compound  symmetry  system  functional  result  lab value
AuCsF<sub>2</sub>  I4/mcm, no. 140  -  DFT (r2SCAN)  computed minimum direct band gap 3.70 eV  -
In<sub>3</sub>N<sub>5</sub>Y<sub>2</sub>  Cmcm, no. 63  -  DFT (r2SCAN)  volumetric mass density 6.27 g/cm^3; cohesion energy 4.68 eV/atom  -
Tl3AsO3  P63  -  hybrid DFT (HSE06)  heat of formation -0.87 eV/atom  -
Rh<sub>5</sub>Sn<sub>4</sub>Zr<sub>4</sub>  P-43m, no. 215  -  DFT (r2SCAN)  heat of formation -0.83 eV/atom  -
ZrReNi2B2  Cmmm  -  DFT (r2SCAN)  bulk modulus 250 GPa  -
As<sub>3</sub>Re<sub>3</sub>Si<sub>4</sub>  Im-3m, no. 229  -  DFT (PBE)  volume 16.7 Å^3/atom  -
BaCl<sub>4</sub>Zn  Pnna, no. 52  -  r2SCAN+rVV10  computed VBM–CBM gap 5.36 eV  -
tetragonal BiOI  P4/nmm  -  r2SCAN+rVV10  volumetric mass density 7.91 g/cm^3; decomposition energy ΔE<sub>d</sub> (compound minus competing phases) -44 meV per atom; cohesion energy 3.35 eV/atom  density 7.92 g/cm³ (tetragonal, 298 K)
3R-MoTe2  R3m  -  hybrid DFT (HSE06)  computed minimum direct band gap 1.47 eV  MoTe2 (P63/mmc): smallest direct gap 1.06 eV (spectroscopic ellipsometry)
PdSbSn  F-43m, no. 216  -  DFT (r2SCAN)  volume 23.4 Å^3/atom  -
C<sub>4</sub>RhSc<sub>3</sub>  Immm, no. 71  -  DFT (r2SCAN)  net magnetization 0.00 μB/atom  -
CrB  Cmcm  no spin  DFT (r2SCAN)  shear modulus 242 GPa; Young's modulus E 580 GPa  -
As<sub>2</sub>CrFe<sub>4</sub>Mn  P2<sub>1</sub>/m, no. 11  -  DFT (r2SCAN)  volumetric mass density 7.14 g/cm^3; decomposition energy ΔE<sub>d</sub> (compound minus competing phases) 47 meV per atom; cohesion energy 4.06 eV/atom; electronic DOS g(E<sub>F</sub>) 0.44 per eV per atom  -
Li<sub>2</sub>MnO<sub>6</sub>Te  R3, no. 146  -  DFT (PBE)  volumetric mass density 4.99 g/cm^3; decomposition energy ΔE<sub>d</sub> (compound minus competing phases) 58 meV per atom; cohesion energy 4.34 eV/atom  -
AsF<sub>7</sub>OW  P2<sub>1</sub>/m, no. 11  -  r2SCAN+D4  heat of formation -2.58 eV/atom  -
F<sub>4</sub>LiW  Cmmm, no. 65  -  r2SCAN+U  computed minimum direct band gap 3.24 eV  -
HgI<sub>5</sub>K<sub>3</sub>  Cmc2<sub>1</sub>, no. 36  -  r2SCAN+rVV10  heat of formation -1.20 eV/atom  -
Cs2AgVS4  Fddd  -  hybrid DFT (HSE06)  computed minimum direct band gap 2.59 eV  -
K<sub>4</sub>NbO<sub>12</sub>Sb<sub>3</sub>  R-3m, no. 166  -  hybrid DFT (HSE06)  computed VBM–CBM gap 3.93 eV  -
potassium permanganate  I4<sub>1</sub>/a, no. 88  -  r2SCAN+rVV10  volumetric mass density 2.87 g/cm^3; cohesion energy 4.22 eV/atom  KMnO4 (Pnma): cohesive energy 2203.8 kJ/mol (enthalpy of atomisation at 298 K); KMnO4 (orthorhombic, Pnma): density 2.7 g/cm³ (298 K)
Lu3GaO6  Cmc21  -  a fit to the RPA's screening (on r2SCAN's bands)  range-separation parameter μ 1.47 Å⁻¹  -
NaFe(SeO4)2  C2/m  -  DFT (r2SCAN)  heat of formation -1.11 eV/atom  -
Au6SeS3  P1  -  r2SCAN+D4  volume 24.8 Å^3/atom  -
Br<sub>2</sub>Ca<sub>3</sub>Fe<sub>2</sub>O<sub>5</sub>  Imm2, no. 44  -  r2SCAN linear response, Monte Carlo  antiferromagnetic ordering temperature T_N from linear-response exchange parameters 629 K  -